First-principles data

Formula	Symmetry	System	Method	Remark	Result	measured
LiAu2TaS4	P2/m	-	HSE06+D3	-	magnetic moment per atom 0.00 Bohr magnetons per atom	-
K35PtF39	P4/m	-	r2SCAN+rVV10	-	mass density 2.65 g/cc; energy relative to competing phases 30 meV per atom; cohesive energy (E_coh) 3.84 eV/atom	-
Mn2PtVO6	R3	-	r2SCAN+rVV10	-	theoretical smallest direct band-gap energy E_g,dir 0.38 eV	-
lead zinc tungstate	R3	-	r2SCANh	-	V/N 13.0 Å³/atom	-
Ba4AgCu2InO8	I4/mmm	-	r2SCAN	-	formation enthalpy -1.92 eV/atom	-
CuPS3	P4_2/mnm	-	r2SCAN	-	formation enthalpy -0.31 eV/atom	-
chalcopyrite copper gallium selenide	-	-	HSE06	-	magnetic moment per atom 0.00 Bohr magnetons per atom	-
MgBe3SiC3	P21/m	-	HSE06	-	theoretical band gap E_g 2.46 eV	-
Cs2Mn7As4Te2	Pmm2	transition: Curie	PBE force theorem	-	Curie-Weiss temperature Θ_CW from force-theorem exchange parameters -2204 K	-
BaFe4O7	P6_3/m	-	r2SCAN+U	-	mass density 4.91 g/cc; energy relative to competing phases -23 meV per atom	-
Cu2SnS3	Cc	-	r2SCAN	-	magnetic moment per atom 0.00 Bohr magnetons per atom	-
CsHgClF2	P4/mmm	-	r2SCAN+rVV10	-	magnetic moment per atom 0.00 Bohr magnetons per atom	-
Li2Fe3TeO8	C2/m	-	r2SCAN+U	-	site magnetic moment (max.) 3.95 μ_B; saturation magnetisation μ_0M_s 0.00 T; E(lowest non-FM order) − E(FM) -13 meV per magnetic atom	-
Tl2PbSnSe4	C2	-	r2SCAN+rVV10	-	magnetic moment per atom 0.00 Bohr magnetons per atom	-
NiMn2Cr2S6	P-3m1	-	a learned potential, on a structure that the potential relaxed and DFT didn't	-	V_MLIP (MLIP-relaxed geometry, not DFT-relaxed) 16.71 Å³/atom; MLIP formation energy (MLIP-relaxed structure, no DFT relaxation) -0.815 eV/atom; ML-potential decomposition energy (negative if stable, structure relaxed by the potential and not by DFT) 107 meV per atom	-
K2Li2TiSe4	I-42m	-	HSEsol	-	formation enthalpy -1.36 eV/atom	-
ordered Rb0.2K0.8Cl	Pmmm	-	r2SCAN+rVV10	-	mass density 2.01 g/cc; energy relative to competing phases 44 meV per atom; cohesive energy (E_coh) 3.35 eV/atom	-
Ca4MnO5	Immm	-	r2SCAN+U	-	magnetic moment per atom 0.00 Bohr magnetons per atom	-
CaCdHf2O6	Pmn2_1	-	DD-r2SCANH with spin-orbit coupling	-	smallest vertical gap relative to the band gap E_g, both from DD-r2SCANH 0.00 eV	-
TaReOsSi	F-43m	-	r2SCAN	-	modulus of elasticity in shear 123 GPa; Young modulus 325 GPa	-
I-copper tungsten sulfide	-	compare: mixture	PBEsol	-	volume calculated with the PBEsol functional 21.22 Å³/atom; PBEsol formation enthalpy ΔH_f at 0 K -0.449 eV/atom	-
ThNiAl2	Pmma	-	PBEsol	-	magnetic moment per atom 0.00 Bohr magnetons per atom	-
lithium phosphide	R3m	-	LAK	-	V/N 14.5 Å³/atom	Li3P (P63/mmc): volume = 14.63 Å³/atom (167 K, diffraction)
CeCoGa	C2/m	-	r2SCAN	-	theoretical band gap E_g 0.00 eV	-
TlBiHf2O6	R3	-	r2SCANh	-	magnetic moment per atom 0.00 Bohr magnetons per atom	-
Rb2CrF6	C2/m	-	r2SCAN+rVV10	the magnetic order is undecided	site magnetic moment (max.) 1.60 μ_B; saturation magnetisation μ_0M_s 0.17 T; E(lowest non-FM order) − E(FM) 0.0 meV per magnetic atom	-
KNaTe	Pnma	-	r2SCAN+rVV10	-	V/N 33.2 Å³/atom	volume = 33.78 Å³/atom (diffraction)
NaBaAsO4	P3m1	-	HSE06	-	theoretical band gap E_g 5.59 eV	-
Cu5Ni2O7	P-1	-	r2SCAN	-	magnetic moment per atom 0.00 Bohr magnetons per atom	-
La2In3Sn3	Pmmm	-	PBE	-	formation enthalpy -0.55 eV/atom	-
NiBe3	P63/mmc	no spin	r2SCAN	-	V/N 8.3 Å³/atom	-
SrPbHgWO6	R3	-	r2SCAN	-	mass density 8.72 g/cc; energy relative to competing phases 95 meV per atom; cohesive energy (E_coh) 4.98 eV/atom	-